Simulation summary

formula; space group; method; result; experiment
Al5 Cu1 Ru2; Pmm2, #25; PBE; theoretical band-gap energy 0.00 eV; -
Au1 Li1 Te1; Fddd, #70; PBE+D3(BJ); mean atomic volume 24.7 Å³/atom; -
rock-salt niobium mononitride; -; r2SCAN; mean atomic volume 11.0 Å³/atom; volume = 10.47 Å³/atom (diffraction)
Al1 Li6 Pb5; P3m1, #156; PET-MAD-S 1.6 (machine-learned potential); mean atomic volume 21.9 Å³/atom; -